formula & space group & case & functional & remark & result & measured \\
\hline
Mn3 N1 Rh1 & Pm-3m & +3.6% biaxial strain parallel to (001), zero out-of-plane strain & SevenNet-0 (machine-learned potential) & - & strain energy 25.09 meV per atom; average of the two in-plane principal stresses (tension taken as positive) 10.20 GPa & - \\
As2 Mg1 Tl2 & R-3m & - & DFT (PBE) & - & E_f -0.1 eV/atom & - \\
Ba2 Mn1 S6 Si1 & P-3m1 & - & AM05 & - & max. atomic spin moment ms 2.791 μ_B & - \\
Cu1 Ga1 S1 Te1 & C2 & - & DFT (PBEsol) & - & atomic volume 22 Å³/atom & - \\
Mg2TeS & P-4m2 & - & hybrid DFT (HSE06) & - & calculated smallest valence-to-conduction band gap at the same k-point 2.610 eV & - \\
Ba2 O6 Sn1 Ti1 & P4/mmm & biaxially strained by +3% in the (110) plane & PET-OMAD-S (machine-learned potential) & - & atomic volume 14 Å³/atom & - \\
Ge2 Sc2 Te5 & P-3m1 & - & rev-vdW-DF2 & - & effective mass of electrons 0.50 mₑ & - \\
WTe2 & - & sheet & DFT (PBEsol) & - & IP 4.8 eV & - \\
Sc4GaN5 & C2/m & - & DFT (PBE) & - & atomic volume 11 Å³/atom & - \\
Cu1 O1 & - & atomically thin sheet & DFT (PBE) & - & mean 2D Young's modulus 77.84 N/m & - \\
ordered In₀.₂₅Ga₀.₇₅Se & Cm & biaxially strained by -1.6% in the (100) plane & rev-vdW-DF2 & - & calculated smallest valence-to-conduction band gap at the same k-point 0.788 eV & - \\
ordered Mg₀.₅Zn₀.₂₅Hg₀.₂₅S₀.₂₅Te₀.₇₅ & Pmm2 & biaxially strained by -0.5% in the (001) plane & DFT-LDA & - & calculated band gap 0.6 eV & - \\
Al2 In1 P3 & Pmm2 & - & HSE06@PBE & - & calculated smallest valence-to-conduction band gap at the same k-point 2.246 eV & - \\
CuPt-ordered In₀.₅Ga₀.₅Sb & - & - & r2SCAN+D4 & doubtful: it includes the strain energy of another functional's geometry & ΔE relative to the P-4m2 configuration 6.792 meV per atom & - \\
H1 Mn1 Mo1 & P3m1 & - & PET-OMat-S (machine-learned potential) & - & G_Hill 65.77 GPa; Hill-averaged Young's modulus 177.6 GPa; Hill-averaged Poisson ratio 0.350; longitudinal wave velocity of the polycrystalline aggregate 5.703 km s⁻¹; vt (polycrystal) 2.742 km s⁻¹; elastic Debye temperature θD 431.7 K & - \\
Ag2 Ca1 Hf1 Sn4 & P4/mmm & - & DFT (PBE) & doubtful & average DOS within approximately ±0.2 eV of the Fermi level 0.424 states/eV per atom & - \\
In3GaPSb2As & Pmm2 & -3% uniaxial strain along [001], other dimensions held & PET-OMat-S (machine-learned potential) & without LO-TO splitting & highest Γ-point phonon frequency 296 cm^-1 & - \\
N7 Nb3 Zr4 & C2/m & - & DFT (PBEsol) & - & unit-cell edge length a 13.84 angstrom; b-axis length 3.151 angstrom; lattice constant c 7.819 angstrom; volumetric mass density 7.809 g/cc; average nearest-neighbor distance 2.200 angstrom; conventional unit cell angle β 112.3 degrees & - \\
Hf1 S1 Te1 & P6₃mc & - & DFT-LDA & doubtful & average DOS within approximately ±0.2 eV of the Fermi level 0.363 states/eV per atom & - \\
ordered Mg₀.₅Zn₀.₅Bi₂O₆ & Pm & biaxially strained by +0.8% in the (001) plane & DFT (PBEsol) & - & unit-cell edge length a 5.387 angstrom; b-axis length 7.917 angstrom; lattice constant c 5.693 angstrom; volumetric mass density 7.644 g/cc; average nearest-neighbor distance 2.090 angstrom; smallest first-neighbour distance of bismuth 2.076 angstrom & - \\
B1 P1 & P-6m2 & - & DFT-LDA & - & atomic volume 15 Å³/atom & B1 P1 (F-43m): volume 11.77 Å³/atom (diffraction) \\
bcc Ta & - & - & DFT (r2SCAN) & - & incompressibility 202 GPa & bulk modulus 192 GPa (bcc) \\
antiperovskite Ca₃SnO & - & - & MACE-MPA-0 (machine-learned potential) & - & lowest optical phonon frequency at Γ (imaginary shown as negative) 111.1 cm^-1 & - \\
t-Te & - & biaxially strained by +3.6% in the (0001) plane & PBE+D3(BJ) & - & atomic volume 33 Å³/atom & unstrained Te (P3121): volume 33.94 Å³/atom (diffraction) \\
Si4 W1 Zr1 & F222 & in the unit cell of TiWSi₄ & MS2 & - & average DOS within approximately ±0.2 eV of the Fermi level 0.255 states/eV per atom & - \\
Pt1 Ru2 & P-3m1 & in the unit cell of Ru₂Co & PW91 & - & average DOS within approximately ±0.2 eV of the Fermi level 0.914 states/eV per atom; average Fermi velocity 5.699 10⁵ m/s & - \\
Co1 Ru7 & Im-3m & - & DFT (PBEsol) & doubtful & atomic volume 13 Å³/atom & - \\
ordered CdS₀.₅Se₀.₂₅Te₀.₂₅ & Cm & biaxially strained by -3% in the (001) plane & DFT (PBEsol) & - & strain energy 11.09 meV per atom; average of the two in-plane principal stresses (tension taken as positive) -2.093 GPa & - \\
Al2 Ba1 O6 Ti1 & P4/mmm & - & DFT (PBEsol) & - & effective mass of electrons 0.92 mₑ & - \\
Cu1 Ga1 S1 Se1 & Cc & at 2 GPa & DFT (PBEsol) & - & unit-cell edge length a 7.615 angstrom; b-axis length 7.616 angstrom; lattice constant c 6.536 angstrom; volumetric mass density 5.239 g/cc; average nearest-neighbor distance 2.284 angstrom; smallest first-neighbour distance of sulfur 2.233 angstrom & - \\
In5 Sn1 & R32 & - & DFT (PBE) & - & atomic volume 28 Å³/atom & - \\
Co4 Cr1 Ti1 & F-43m & -2.25% biaxial strain parallel to (001), zero out-of-plane strain & DFT (PBEsol) & - & average DOS within approximately ±0.2 eV of the Fermi level 1.476 states/eV per atom; spin polarisation near the Fermi level -12.48 %; max. atomic spin moment ms 2.373 μ_B & - \\